With PET-MAD-S 1.6 (machine-learned potential), we obtain for Sc2InYN4 (P2/m) a wavenumber of the lowest-lying optical phonon at the Brillouin zone centre (negative if imaginary) of 124.0 cm^-1.
With r2SCAN, we obtain for RuWNiAl (F-43m) a density of states within about 0.2 eV of the Fermi energy of 0.694 states/eV per atom and an average v_F of 3.172 10⁵ m/s.
With r2SCAN, we obtain for ordered In0.2Ga0.8N (R3m) ((0001)-plane biaxial strain: +3%, cell clamped out of plane) a calculated E_g^dir of 0.986 eV. In experiments on In0.2Ga0.8N (alloy, P63mc), the band gap is 2.4 eV (film, 298 K, n-type, corrected for Fermi energy using interpolated electron mass, resonant Raman scattering).
Calculations on Ba2ZnS3 (Pnma) ((001) biaxial strain, ε = -1%) with WC yield a conduction-band effective mass of 0.52 m₀.
Calculations on LuCuSn (P63mc) with r2SCAN yield a mean atomic volume of 20.5 Å³ per atom.
Calculations on MgSbF5 (P21/c) ((010) biaxial strain, ε = -0.8%) with PBE yield a mean atomic volume of 14.3 Å³ per atom.
With PBE+D3(BJ), we obtain for ordered SnS1.5Se0.5 (P3m1) ((0001) biaxial strain, ε = -0.5%) a hole effective mass m_h* harmonically averaged over directions of 0.536 m₀, a strain-induced change in total energy of 0.581 meV atom⁻¹ and a mean in-plane stress (negative in compression) of -0.708 GPa.
With PET-OMat-S (machine-learned potential), we obtain for IrNiGe (Pmn21) a mean atomic volume of 13.5 Å³ per atom.
Calculations on Mo6GaBi (Pm-3) with PET-OMAD-S (machine-learned potential) yield a v_L (polycrystal) of 5.763 km s⁻¹, a S-wave velocity of the polycrystalline material of 3.145 km s⁻¹ and a Θ_D (elastic) of 415.3 K.
Calculations on CsCl-type TlCl with PET-MAD-S 1.6 (machine-learned potential) yield a mean atomic volume of 28.3 Å³ per atom. Experiment gives TlCl (Pm-3m) a volume of 29.68 Å³/atom (diffraction).
Calculations on TaHfSi2 (R-3m) with MACE-MPA-0 (machine-learned potential) yield a wavenumber of the lowest-lying optical phonon at the Brillouin zone centre (negative if imaginary) of 98.42 cm^-1.
Calculations on orthorhombic PtSi with PBE yield a density of states within about 0.4 eV of the Fermi energy of 0.257 states/eV per atom.
Calculations on Pb2HfNbO6 (I4/m) with PBE yield a formation energy of -2.27 eV per atom.
Calculations on Pt3PdSi4 (Pm) (-0.75% uniaxial strain along [100]) with PBEsol yield a mean atomic volume of 14.8 Å³ per atom.
Calculations on Bi2Te3 (R-3m) with PBE+D3(BJ) yield a mean atomic volume of 33.6 Å³ per atom. As measured, it has a volume of 33.95 Å³/atom (diffraction).
Calculations on ZrTaCu2 (P4mm) (P = 2 GPa) with revPBE yield a mean atomic volume of 16.4 Å³ per atom.